Computed values

monoclinic LaNbO4, (010) plane strained biaxially by -2% by DFT-HSE06 -> calculated Eg (direct) 5.488 eV; vs measured: unstrained LaNbO4 (monoclinic fergusonite, C2/c): band gap 4.35 eV (powder, UV-vis diffuse reflectance)